DFT results

Calculations on Sn2HfSiO6 (R3) (-1% biaxial strain in the (0001) plane) with rVV10 (remark: without LO-TO splitting) yield a highest optical phonon frequency at Γ of 680 cm⁻¹.
Calculations on AuSnSb (P3m1) with DFT-HSE06 (remark: without LO-TO splitting) yield a highest optical phonon frequency at Γ of 133 cm⁻¹.
With DFT-r2SCAN, we obtain for Ta4Cu (Fmmm) (remark: without LO-TO splitting) a highest optical phonon frequency at Γ of 209 cm⁻¹.
With DFT-r2SCAN, we obtain for HfTaN (P3m1) (on the lattice of HfZrN) (remark: without LO-TO splitting) a highest optical phonon frequency at Γ of 435 cm⁻¹.
With PET-OMAD-S (machine-learned potential), we obtain for V4GaC2As (P-6m2) (remark: without LO-TO splitting) a highest optical phonon frequency at Γ of 694 cm⁻¹.
With PET-OMat-S+D3(BJ) (machine-learned potential), we obtain for chalcostibite CuSbS₂ (-1.6% biaxial strain in the (001) plane) (remark: without LO-TO splitting) a highest optical phonon frequency at Γ of 360 cm⁻¹. Experiment gives CuSbS2 (orthorhombic chalcostibite, Pnma) a highest zone-centre phonon of 332 cm⁻¹ (film, Raman spectroscopy).
With DFT-r2SCAN, we obtain for Ba₂CuNiO₄ (C2/m) (-3% biaxial strain in the (001) plane) (remark: without LO-TO splitting) a highest optical phonon frequency at Γ of 590 cm⁻¹.
With PET-OMat-S (machine-learned potential), we obtain for merenskyite (PdTe₂) (remark: without LO-TO splitting) a highest optical phonon frequency at Γ of 177 cm⁻¹.
With vdW-DF3-opt1, we obtain for Ti₃Sn (Pm3̄m) (+1% uniaxial strain along [111]) (remark: without LO-TO splitting) a highest optical phonon frequency at Γ of 246 cm⁻¹.
Calculations on Sr₂SbI (R3̄m) with DFT-r2SCAN (remark: without LO-TO splitting) yield a highest optical phonon frequency at Γ of 138 cm⁻¹.
With DFT-PBEsol, we obtain for Cs3RbAs4H4 (P1) (at 1 GPa) (remark: without LO-TO splitting) a highest optical phonon frequency at Γ of 1927 cm⁻¹.
Calculations on B₄P₃Sb (Amm2) with PET-MAD-S 1.6+D3(BJ) (machine-learned potential) (remark: without LO-TO splitting) yield a highest optical phonon frequency at Γ of 800 cm⁻¹.